With r2SCAN, we obtain for MoW2S9 [Cmmm] a near-Fermi-level density of states (DOS, window half-width ≈ 0.4 eV) of 0.550 states/eV per atom.
With HSE06, we obtain for Mg2GeZnO4 [P4mm] a computed energy gap of 1.7 eV.
With PBE, we obtain for MgZn₃O₄ [P3m1, #156] (remark: doubtful: it includes the strain energy of another functional's geometry) a formation energy per atom of -1.9 eV atom⁻¹.
Calculations on In₂GaAlAs₄ [P4̄2m, #111] (on the lattice of In2GaAlSb4) with MACE-MPA-0 (machine-learned potential) yield a bulk modulus B of 20 GPa.
Calculations on fluorite-type nickel disilicide with PBEsol yield a near-Fermi-level density of states (DOS, window half-width ≈ 0.2 eV) of 0.298 states/eV per atom and an average electron speed at the Fermi level of 6.585 10⁵ m/s.
With PBE, we obtain for tantalum pentoxide [Pmmn, #59] (remark: doubtful: it includes the strain energy of another functional's geometry) a formation energy per atom of -2.9 eV atom⁻¹. Experiment gives Ta2O5 (β) a formation enthalpy of -489 kcal/mol (powder, 298.15 K, combustion bomb calorimetry).
Calculations on Hf₃TiN₄ [P2₁/m, #11] (-2.4% biaxial strain in the (100) plane) with PBEsol yield a maximum distance from Ti to its first-shell neighbors of 2.226 Å and a strain component in the direction normal to (100) of 1.848 %.
With PBE, we obtain for In₂AlP₂As [Imm2, #44] (-3% uniaxial strain along [010]) a mean atomic volume of 25 Å³ per atom.
Calculations on WPO₅ [Pnma, #62] with PBEsol yield a cell parameter a of 11.23 Å, a lattice constant b of 5.324 Å, a c of 6.642 Å, a density of 4.933 g/cm3 and a mean distance to the closest neighbouring atom of 1.624 Å. When WPO5 (Pnma) is measured, a = 11.188, b = 5.228, c = 6.558 Å (single crystal, single-crystal X-ray diffraction at room temperature, on the paper's own axes).
With Stillinger-Weber (force field), we obtain for HgZnSe₂ [P6₃mc, #186] a C44 of 17.46 GPa, a Poisson's ratio from the Hill-averaged bulk and shear moduli of 0.331, an aggregate compressional wave velocity V_P of 3.572 km/s, a v_t (polycrystal) of 1.795 km/s and a Debye temperature from elastic constants of 204.3 K.
Calculations on IrRhCo2 [Cm] (+2% uniaxial strain along [010], other dimensions held) with TPSS yield a near-Fermi-level density of states (DOS, window half-width ≈ 0.2 eV) of 1.445 states/eV per atom, an average electron speed at the Fermi level of 2.912 10⁵ m/s, a spin polarisation of the electronic states near the Fermi level of -7.28 % and a max. atomic spin moment m_s of 1.465 μB.
With PET-OMat-S (machine-learned potential), we obtain for Fe2Co3Ni3 [P-4m2] a formation energy per atom of 0.0 eV atom⁻¹.
With PBEsol, we obtain for zirconia [P4₂/nmc, #137] (+2% biaxial strain in the (110) plane) a strain energy of 10.03 meV per atom and a ⟨σ_∥⟩ (tension positive) of 7.268 GPa.
With PBE+D3(BJ), we obtain for NbW3S4Se4 [Pm] a formation energy per atom of -0.8 eV atom⁻¹.
With HSE06@PBE, we obtain for Li₁₆TaNbP₈O [R3, #146] (remark: doubtful: the k-points may have missed a band edge, or a crossing of bands) a computed energy gap of 2.5 eV.
Calculations on NbMnSi₂ [Pmn2₁, #31] with LDA yield a computed energy gap of 0.0 eV.
With PET-MAD-S 1.6 (machine-learned potential), we obtain for NbMo₂N₃ [P6₃/mmc, #194] (remark: without LO-TO splitting) a highest phonon wavenumber at q = 0 (without LO–TO splitting) of 541 cm^-1.
Calculations on W₃ZrN₄ [P3m1, #156] with PET-OMat-S (machine-learned potential) yield a G_H of 44.17 GPa, a polycrystalline Young's modulus (Hill) of 124.9 GPa, a C11 of 268.6 GPa, a C12 of 188.4 GPa, a C13 of 220.2 GPa and a C33 of 485.5 GPa.
With PBEsol, we obtain for InGaNAs [Pmm2, #25] a near-Fermi-level density of states (DOS, window half-width ≈ 0.2 eV) of 0.238 states/eV per atom and an average electron speed at the Fermi level of 5.247 10⁵ m/s.
With MACE-MPA-0 (machine-learned potential), we obtain for Rb₂KNbO₈ [I4̄2m, #121] a frequency of the lowest Γ-point optical mode (negative values denote imaginary frequencies) of 46.80 cm^-1.
Calculations on zinc telluride with PBE (remark: without LO-TO splitting) yield a highest phonon wavenumber at q = 0 (without LO–TO splitting) of 169 cm^-1. When it is measured, the highest zone-centre phonon is 177 cm⁻¹ (zinc blende, single crystal, 300 K, off-resonance Raman).
With MACE-MPA-0 (machine-learned potential), we obtain for Li₄Cl₃Br [C2/m, #12] (+3% biaxial strain in the (001) plane, other dimensions held) a strain energy of 7.121 meV per atom and a ⟨σ_∥⟩ (tension positive) of 1.871 GPa.
With PET-OMat-S (machine-learned potential), we obtain for iron [I4/mmm, #139] a mean atomic volume of 11 Å³ per atom. As measured, Fe (Im-3m) has a volume of 11.76 Å³/atom (298 K, diffraction).
With PBEsol, we obtain for TaNbCN [Pmm2, #25] (+2% uniaxial strain along [010], other dimensions held) a near-Fermi-level density of states (DOS, window half-width ≈ 0.2 eV) of 0.551 states/eV per atom.